L12 ScAl3 by HSE06 -> c33 196 GPa, c44 76.7 GPa, c66 76.7 GPa
CeSn3 (Pm-3m) by optB86b-vdW -> c33 94.0 GPa, c44 46.0 GPa, c66 46.0 GPa
w-AlN by HSEsol -> c33 382 GPa, c44 123 GPa, c66 133 GPa [measured: C33 395 GPa (hexagonal, single crystal, 298 K), C44 124 GPa (wurtzite), C66 130 GPa]
PdH (Fm-3m) by optB86b-vdW -> c33 215 GPa, c44 60.9 GPa, c66 60.9 GPa
spinel CdCr2Se4 by rVV10 -> c33 87.7 GPa, c44 31.9 GPa, c66 31.9 GPa
hcp Hf by LAK -> c33 225 GPa, c44 69.7 GPa, c66 59.4 GPa [measured: C33 197 GPa (hcp, single crystal), C44 55.7 GPa (single crystal, 300 K), C66 55.1 GPa (hcp, single crystal, 173 K, contains 4.1 mass% Zr)]
cattierite (CoS2) by optB86b-vdW -> c33 231 GPa, c44 76.5 GPa, c66 76.5 GPa
LiGaO2 (Pna21) by revPBE+D3 -> c33 156 GPa, c44 47.9 GPa, c66 49.0 GPa
brucite Mg(OH)2 (P-3m1, trigonal) by optB88-vdW -> c33 64.2 GPa, c44 26.2 GPa, c66 57.5 GPa [measured: C33 46.3 GPa (brucite, trigonal, single crystal, 300 K, Brillouin scattering), C44 21.7 GPa (brucite, trigonal, single crystal, 300 K, Brillouin scattering)]
Cr2GaC (P63/mmc, hexagonal) by BEEF-vdW -> c33 296 GPa, c44 118 GPa, c66 112 GPa
galena (PbS) by revPBE -> c33 113 GPa, c44 20.1 GPa, c66 20.1 GPa [measured: C44 25 GPa (galena, single crystal, 298 K)]
cubic Cs2AgBiCl6 by vdW-DF2 -> c33 39.8 GPa, c44 7.2 GPa, c66 7.2 GPa [measured: C44 8.6 GPa (give or take 1, at 293 K, by Brillouin light scattering, on a single crystal)]
β-FeB (Pnma, orthorhombic) by vdW-DF3-opt2 -> c33 525 GPa, c44 206 GPa, c66 199 GPa
Ta (Im-3m, cubic) by vdW-DF3-opt2 -> c33 278 GPa, c44 71.9 GPa, c66 71.9 GPa [measured: C44 82.5 GPa (bcc, 298 K)]
Ti2SnC MAX phase (P63/mmc, hexagonal) by vdW-DF-cx -> c33 278 GPa, c44 105 GPa, c66 95.3 GPa
PbBi2S4 (Pnma) by B3LYP (remark: it relaxed far from the starting structure) -> c33 63.2 GPa, c44 16.1 GPa, c66 3.1 GPa
GaV4S8 (F-43m, cubic) by r2SCAN+rVV10 -> c33 144 GPa, c44 60.2 GPa, c66 60.2 GPa
Ti2AlN (P63/mmc, hexagonal) by revPBE+D3 -> c33 327 GPa, c44 150 GPa, c66 136 GPa
Ba4Ru3O10 (Cmce, orthorhombic) by revPBE -> c33 117 GPa, c44 44.2 GPa, c66 32.3 GPa
rock-salt NbC by OFR2 -> c33 677 GPa, c44 174 GPa, c66 174 GPa [measured: C44 150 GPa (rock salt, single crystal)]
cubic SrTiO3 by revPBE -> c33 292 GPa, c44 107 GPa, c66 107 GPa [measured: C44 123.5 GPa (cubic perovskite, single crystal, 295 K)]
bcc Fe (Im-3m, cubic) by r2SCANh -> c33 212 GPa, c44 94.2 GPa, c66 94.2 GPa [measured: C44 116 GPa (α, 298 K)]
PtAs2 (Pa-3, cubic) by B3LYP -> c33 299 GPa, c44 75.5 GPa, c66 75.5 GPa
K2Mg(CO3)2 (R-3m) by r2SCANh -> c33 64.5 GPa, c44 10.4 GPa, c66 62.9 GPa